First-principles data

| formula | space group | case | method | result | measured |
|---|---|---|---|---|---|
| SrBrCl | Cmmm | - | r2SCAN | hole conductivity effective mass (directional harmonic mean) 2.702 m₀ | - |
| LaRuSi2 | Cmcm | - | PBEsol | cell volume per atom 18.9 Å³/atom | - |
| C6Cl4O2 | P21/c | at 1.5 GPa | rVV10 | lowest zone-center optical phonon frequency (negative if imaginary) 26.74 cm-1 | - |
| HgZn2Te3 | Cc | - | HSE06 | calculated electronic band gap 1.34 eV | - |
| MoWSb3 | Cm | pressurized to 1 GPa | r2SCAN | cell volume per atom 21.1 Å³/atom | - |
| Nb3Rh | Cmcm | - | HSE06 | cell volume per atom 16.5 Å³/atom | Nb3Rh (Pm-3n): volume 16.73 Å³/atom (diffraction) |
| CaAgPb2 | P4/nmm | - | r2SCAN | lowest zone-center optical phonon frequency (negative if imaginary) 13.56 cm-1 | - |
| TaHf6 | I4/mmm | - | HISS | cell volume per atom 22.3 Å³/atom | - |
| GaAl5N5Sb | P3m1 | +1.5% biaxial strain in the (0001) plane | rev-vdW-DF2 | density of electronic states g(E) within roughly 0.4 eV on either side of the Fermi level 0.105 states/eV per atom; total energy per atom referenced to zero strain 6.187 meV/atom; average in-plane stress (tensile positive) 4.935 GPa | - |
| Y2TaNbO8 | P2 | - | mBJ | calculated electronic band gap 4.34 eV | - |
| Sr2ZrO2Se2 | I4/mmm | - | LDA | compression modulus 88 GPa | - |
| Sr2HfSnSe6 | P4mm | - | SCAN | density of electronic states g(E) within roughly 0.2 eV on either side of the Fermi level 0.391 states/eV per atom | - |